cubic IrNaCs2Cl6 in No. 225 (+1.6% strain along [110], no Poisson relaxation) was studied in r²SCAN, where its calculated electronic band gap equals 1.9 eV. chalcopyrite zinc tin arsenide (ε_biax = +1% in the (001) plane) was studied in GGA-PBEsol (remark: without LO-TO splitting), where its highest optical phonon frequency at Γ equals 233 1/cm. trigonal Ga2AgPt2 in No. 164 (at the lattice parameters of Pt2ZnGa2) was studied in r²SCAN, where its electronic density of states near the Fermi level (within about 0.2 eV) equals 0.303 states/eV per atom. orthorhombic Ru2MoW in No. 47 was studied in optPBE-vdW, where its electronic density of states near the Fermi level (within about 0.2 eV) equals 1.095 states/eV per atom, its mean Fermi velocity ⟨vF⟩ equals 4.678 10⁵ m/s, its Hill shear modulus equals 120.0 GPa, its E_Hill equals 315.7 GPa, its VRH Poisson's ratio equals 0.316 and its polycrystalline P-wave velocity equals 5.786 km/s. Within HSE, zinc-blende GaAs in F-43m (+3.6% uniaxial strain along [111]) is found to have a cell volume per atom of 23 Å^3/atom. When unstrained GaAs (F-43m) is measured, the volume is 22.59 Å³/atom (diffraction). Within r²SCAN, hexagonal Ba2Zn2SiGa in No. 187 is found to have a crystallographic density Dx of 5.013 g/cm3, an average nearest-neighbor distance ⟨dNN⟩ of 2.853 angstrom, a cell length a of 4.371 angstrom, a unit-cell edge length c of 10.08 angstrom and a mean bond length between the Ga site and its 3 nearest neighbours of 2.523 angstrom. Within PET-OMat-S (machine-learned potential), tetragonal Al3AgFeMn in No. 139 (remark: without LO-TO splitting) is found to have a highest optical phonon frequency at Γ of 364 1/cm. tetragonal Hf2N2O in No. 139 was studied in r²SCAN, where its elastic stiffness constant C33 equals 288.0 GPa, its elastic stiffness constant C44 equals 22.89 GPa, its VRH Poisson's ratio equals 0.377, its polycrystalline P-wave velocity equals 5.503 km/s, its polycrystalline transverse sound velocity equals 2.443 km/s and its Debye temperature from elastic constants equals 318.3 K. cubic InCa3N in No. 221 was studied in SevenNet-l3i5 (machine-learned potential), where its B0 equals 52 GPa. Within r2SCAN+rVV10, tetragonal Ta4Zr4SiGe3 in No. 107 (remark: doubtful: it includes the strain energy of another functional's geometry) is found to have a formation energy per atom of -0.7 eV atom⁻¹. tetragonal TaZrScO6 in No. 102 was studied in r²SCAN, where its formation energy per atom equals -3.5 eV atom⁻¹. Within HSE, orthorhombic InZn5Rh4La2 in No. 65 is found to have a calculated electronic band gap of 0.0 eV. tetragonal Mn2BaPAs in No. 107 was studied in HSE (remark: doubtful: it relaxed to a cell whose proportions differ from the given one's by over 8%), where its wavenumber of the lowest-lying optical phonon at the Brillouin zone centre (negative if imaginary) equals 58.20 1/cm. AlTi2N MAX phase (+2% strain along [1-100], no Poisson relaxation) was studied in r²SCAN, where its wavenumber of the lowest-lying optical phonon at the Brillouin zone centre (negative if imaginary) equals 106.3 1/cm. CaSc2SnO6 in R3 (on the lattice of CaY2SnO6) was studied in GGA-PBEsol, where its wavenumber of the lowest-lying optical phonon at the Brillouin zone centre (negative if imaginary) equals 130.2 1/cm, its mean electronic dielectric constant ε∞ equals 4.541, its directionally averaged long-wavelength refractive index equals 2.131 and its refractive index difference ne − no equals -0.093. EuC2 in I4/mmm (+3% biaxial strain in the (001) plane) was studied in PBEsol+U+SOC (remark: doubtful: the result may owe much to the strain of another method's geometry), where its magnetization M equals 2.3 μ_B/atom. As measured, unstrained EuC2 (C2/c) has a saturation moment per atom of 2.233 μB (ceramic, 2.5 K, vibrating sample magnetometry up to 14 T). Within HSE, monoclinic RuNi3Nb8 in No. 12 is found to have an electronic density of states near the Fermi level (within about 0.4 eV) of 0.728 states/eV per atom. niobium gallium carbide MAX phase in No. 194 (ε_biax = +0.8% in the (10-10) plane) was studied in r²SCAN, where its electronic density of states near the Fermi level (within about 0.2 eV) equals 0.422 states/eV per atom, its strain energy Es equals 1.942 meV atom⁻¹ and its average in-plane stress (tensile positive) equals 2.742 GPa. Within HISS+SOC, tetragonal AlInTa2 in No. 119 is found to have an electronic density of states near the Fermi level (within about 0.2 eV) of 0.407 states/eV per atom and a mean Fermi velocity ⟨vF⟩ of 4.667 10⁵ m/s. rhombohedral RhFeF6 in No. 148 was studied in HSE, where its calculated electronic band gap equals 3.0 eV. Within EAM (force field), cubic Cu3Ti in No. 221 (at the lattice parameters of TiPd3) (remark: without LO-TO splitting) is found to have a highest optical phonon frequency at Γ of 200 1/cm. trigonal Fe3As2 in No. 164 (at the lattice parameters of Ru3As2) was studied in HSE, where its electronic density of states near the Fermi level (within about 0.2 eV) equals 0.511 states/eV per atom, its spin polarisation near the Fermi level equals -40.28 % and its largest atomic spin magnetic moment equals 3.325 μ_B. trigonal Lu3As2Bi in No. 164 was studied in HSE, where its calculated electronic band gap equals 0.0 eV. AlScIn2N4 in C2/m was studied in r²SCAN, where its crystallographic density Dx equals 6.594 g/cm3, its average nearest-neighbor distance ⟨dNN⟩ equals 2.176 angstrom, its cell length a equals 10.49 angstrom, its unit-cell edge length b equals 3.171 angstrom, its unit-cell edge length c equals 5.497 angstrom and its conventional-cell β equals 100.1 degrees. tetragonal SnCuAu2 in No. 123 was studied in HISS+SOC, where its calculated electronic band gap equals 0.0 eV. Within r²SCAN, orthorhombic WMoTi2Ge4Si4 in No. 21 is found to have a formation energy per atom of -0.3 eV atom⁻¹. monoclinic HgSbP in No. 8 (+1.6% strain along [010], no Poisson relaxation) was studied in rVV10, where its electronic density of states near the Fermi level (within about 0.2 eV) equals 0.128 states/eV per atom, its strain energy Es equals 1.316 meV atom⁻¹ and its axial stress under uniaxial loading (tensile positive) equals 0.889 GPa. Within r²SCAN, hexagonal close-packed rhodium metal is found to have an electronic density of states near the Fermi level (within about 0.2 eV) of 1.621 states/eV per atom, a mean Fermi velocity ⟨vF⟩ of 4.164 10⁵ m/s, a Hill shear modulus of 109.0 GPa, an E_Hill of 289.4 GPa, an elastic stiffness constant C11 of 458.8 GPa and an elastic stiffness constant C12 of 176.2 GPa. In experiments on Rh (Fm-3m), the shear modulus is 149.9 GPa and the Young's modulus is 370 GPa. Within r²SCAN, chalcopyrite CuInS2 in I-42d is found to have a cell volume per atom of 21 Å^3/atom. Measurements on it find a volume of 21.04 Å³/atom (diffraction). Within r²SCAN, tetragonal InPd3Mg4 in No. 123 is found to have a crystallographic density Dx of 6.450 g/cm3, an average nearest-neighbor distance ⟨dNN⟩ of 2.773 angstrom, a cell length a of 4.464 angstrom, a unit-cell edge length c of 6.864 angstrom and an average distance from the Pd site to its first coordination shell of 2.880 angstrom. Within GGA-PBEsol, Hg2Zn3SeTe4 in R3m is found to have a formation energy per atom of -0.3 eV atom⁻¹. Within DSH, tetragonal Na2BF5 in No. 141 is found to have a calculated electronic band gap of 13.8 eV.